olivine-type Al$_{2}$MgS$_{4}$ by r2SCAN+rVV10 -> theoretical energy gap 3.48 eV; vs lab value: band gap = 4.33 eV (single crystal, 13 K, optical absorption)
trigonal Zn$_{18}$Mg$_{18}$OSe$_{17}$S$_{18}$ (P3m1) by r2SCANh -> theoretical energy gap 2.72 eV
triclinic Ru$_{3}$MnBa$_{12}$O$_{28}$ (P1) by HSE06 -> theoretical energy gap 0.42 eV
tetragonal Fe$_{8}$Mn (I4/mmm) by r²SCAN -> theoretical energy gap 0.00 eV
tetragonal CdRe$_{2}$Ti$_{3}$ (P4/mmm) by r²SCAN -> theoretical energy gap 0.00 eV
trigonal In$_{2}$Se (P$\bar{3}$m1) by r2SCAN+rVV10 -> theoretical energy gap 0.00 eV
monoclinic Sn$_{2}$OF$_{5}$ (C2/m) by HSE06 -> theoretical energy gap 3.27 eV
Mg2GeO4 (Pnma) by HSE06 -> theoretical energy gap 5.45 eV; vs lab value: Mg2GeO4 (spinel, Fd-3m): optical gap = 5.1 eV (film, spectroscopic ellipsometry)
BiCuTe2 (P3m1) by HSE06 -> theoretical energy gap 1.04 eV
trigonal MoBe$_{35}$O$_{36}$ (P3m1) by HSE06 -> theoretical energy gap 2.62 eV
trigonal Sn$_{2}$Sb$_{2}$Te$_{5}$ (P$\bar{3}$m1) by HSE06+D3 -> theoretical energy gap 0.18 eV
orthorhombic NiEuN (Pnma) by r²SCAN -> theoretical energy gap 0.00 eV